First-principles data

Sc₂Se₂S [No. 12] was studied in r2SCAN (remark: without LO-TO splitting), where its highest zone-center phonon frequency equals 322 cm-1.
Cs2As3 [Fmmm] was studied in r²SCAN+rVV10 (remark: has imaginary modes; without LO-TO splitting), where its highest zone-center phonon frequency equals 291 cm-1.
Mn₃Fe(PO₄)₄ [No. 6] was studied in r²SCAN+U (remark: without LO-TO splitting), where its highest zone-center phonon frequency equals 1195 cm-1.
Within r2SCAN, LaScGe [No. 139] (remark: without LO-TO splitting) is found to have a highest zone-center phonon frequency of 244 cm-1.
AgZnCr₄Se₈ [No. 216] was studied in r2SCAN (remark: without LO-TO splitting), where its highest zone-center phonon frequency equals 282 cm-1.
Within r2SCAN, Ruddlesden–Popper Sr₃Ti₂O₇ (remark: without LO-TO splitting) is found to have a highest zone-center phonon frequency of 689 cm-1.
Within r²SCAN+U, BiNiIn₂O₆ [No. 146] (remark: without LO-TO splitting) is found to have a highest zone-center phonon frequency of 582 cm-1.
Mg2(BO3)F [Pnma] was studied in r2SCAN (remark: without LO-TO splitting), where its highest zone-center phonon frequency equals 1433 cm-1.
RbPaS₃ [No. 221] was studied in r²SCAN+rVV10 (remark: has imaginary modes; without LO-TO splitting), where its highest zone-center phonon frequency equals 291 cm-1.
CoIrF6 [R-3] was studied in r²SCAN+U (remark: without LO-TO splitting), where its highest zone-center phonon frequency equals 622 cm-1.
Within r2SCAN, Zr₂Ir [No. 140] (remark: has imaginary modes; without LO-TO splitting) is found to have a highest zone-center phonon frequency of 202 cm-1.
Within r2SCAN, Cs₃VO(CO₃)(O₂)₂ [No. 8] (remark: without LO-TO splitting) is found to have a highest zone-center phonon frequency of 1567 cm-1.
Experiment gives Cu2O (cuprite, Pn-3m) a highest zone-centre phonon of 605 cm⁻¹ (single crystal, infrared reflectance with Kramers-Kronig transformation). cuprous oxide [No. 74] was studied in r2SCAN (remark: has imaginary modes; without LO-TO splitting), where its highest zone-center phonon frequency equals 673 cm-1.
Within r2SCAN, Ba₂MgB₂S₆ [No. 166] (remark: has imaginary modes; without LO-TO splitting) is found to have a highest zone-center phonon frequency of 838 cm-1.
Sr₃Cr₂NbO₉ [No. 164] was studied in r²SCAN+U (remark: has imaginary modes; without LO-TO splitting), where its highest zone-center phonon frequency equals 839 cm-1.
When In2S3 (beta, I41/amd) is measured, the highest zone-centre phonon is 368 cm⁻¹ (300 K, Raman). indium sulfide [No. 12] was studied in r2SCAN (remark: has imaginary modes; without LO-TO splitting), where its highest zone-center phonon frequency equals 359 cm-1.
Within r²SCAN+rVV10, Al2GeTe [I-42d] (remark: without LO-TO splitting) is found to have a highest zone-center phonon frequency of 390 cm-1.
post-perovskite CaPtO₃ was studied in r2SCAN (remark: without LO-TO splitting), where its highest zone-center phonon frequency equals 671 cm-1.
KNa₂BN₂ [No. 139] was studied in r2SCAN (remark: without LO-TO splitting), where its highest zone-center phonon frequency equals 1690 cm-1.
Within r2SCAN, Ag₆GeO₄(SO₄) [No. 141] (remark: without LO-TO splitting) is found to have a highest zone-center phonon frequency of 1079 cm-1.
CrReO4 [C2/m] was studied in r²SCAN+U (remark: without LO-TO splitting), where its highest zone-center phonon frequency equals 826 cm-1.
CH5MnO4P [Pnma] was studied in r²SCAN+rVV10 (remark: without LO-TO splitting), where its highest zone-center phonon frequency equals 3613 cm-1.
CuMg₁₄AlO₁₆ [No. 123] was studied in r2SCAN (remark: without LO-TO splitting), where its highest zone-center phonon frequency equals 638 cm-1.
B2 CoGa [No. 221] was studied in r2SCAN (remark: without LO-TO splitting), where its highest zone-center phonon frequency equals 244 cm-1.